Computed values

PET-OMAD-S (machine-learned potential) predicts that Y2SbTe (P4/mmm) has a bulk modulus of 64 GPa.

hybrid DFT (HSE06) predicts that TaMoSiC3 (P3m1) has a bulk modulus of 232 GPa.

PET-OMAD-S (machine-learned potential) gives Hf2WSn3 (R-3m) a bulk modulus of 129 GPa.

DFT-PBEsol gives Rb2CaMgBi2 (P-4m2) a bulk modulus of 19 GPa.

EAM (force field) predicts that WPt2Cu (Pmmm) has a bulk modulus of 204 GPa.

DFT-PBEsol gives BiSeO (I4/mmm) a bulk modulus of 77 GPa.

DFT-PBEsol predicts that La2RhCuC (P4/mmm) has a bulk modulus of 98 GPa.

rev-vdW-DF2 predicts that Ba2P (Fm-3m) has a bulk modulus of 32 GPa.

DFT-PBEsol gives RbKH2Cl4 (I422) a bulk modulus of 15 GPa.

As measured, MgSe (Fm-3m) has a bulk modulus of 62.8 GPa (powder, energy-dispersive X-ray diffraction under pressure). AFQMC predicts that NaCl-type MgSe has a bulk modulus of 70 GPa.

SOGGA gives BeZn2S2Se (I-4m2) a bulk modulus of 81 GPa.

HISS predicts that K3LuBrCl5 (P1) has a bulk modulus of 15 GPa.

PET-OMAD-S (machine-learned potential) predicts that Zr2CO (R3m) has a bulk modulus of 188 GPa.

DFT-PBEsol predicts that Na2Hf2O5 (C2/m) has a bulk modulus of 46 GPa.

DFT-PBEsol gives Hf2ZrTa3Mn6 (Cmmm) (remark: doubtful: it relaxed to a cell whose proportions differ from the given one's by over 8%) a bulk modulus of 210 GPa.

PET-OMat-S (machine-learned potential) predicts that Ti2TaN3 (Immm) has a bulk modulus of 277 GPa.

SevenNet-0 (machine-learned potential) gives NiZnSi (P42/mmc) a bulk modulus of 121 GPa.

rVV10 gives Zr3TiTe8 (R-3m) a bulk modulus of 28 GPa.

DFT-PBEsol predicts that Ta5V3W2Ru2 (I4mm) has a bulk modulus of 246 GPa.

PET-MAD-S 1.6 (machine-learned potential) gives LiGaSe2 (P-4m2) a bulk modulus of 40 GPa.

rVV10 gives Sc2Cl2I3Br (P1) a bulk modulus of 14 GPa.

hybrid DFT (HSE06) gives HfV2AlIn3 (Fmm2) a bulk modulus of 121 GPa.

PET-MAD-S 1.6 (machine-learned potential) predicts that Ti3Mo3Ge2Si (P-62m) has a bulk modulus of 168 GPa.

DFT-PBEsol gives Na2TiF6 (P-31m) a bulk modulus of 44 GPa.

DFT-PBEsol predicts that Pt4CuAgGa2 (Cmmm) has a bulk modulus of 211 GPa.

SevenNet-l3i5+D3(BJ) (machine-learned potential) predicts that LaSeO3Cl (P21/m) has a bulk modulus of 32 GPa.

DFT-PBEsol predicts that Cs3K3BrCl2I3 (Cm) has a bulk modulus of 13 GPa.

MACE-MPA-0 (machine-learned potential) gives Ti2FeIr2NiAl2 (P-4m2) a bulk modulus of 201 GPa.

PET-OMat-S (machine-learned potential) predicts that HfTiMn4 (F-43m) has a bulk modulus of 173 GPa.

PET-OMat-S (machine-learned potential) gives KScTeSe (P1) a bulk modulus of 33 GPa.

DFT-PBEsol predicts that In3AlPSb3 (Amm2) has a bulk modulus of 50 GPa.

SevenNet-0 (machine-learned potential) predicts that Sc2Te3 (P21/m) has a bulk modulus of 18 GPa.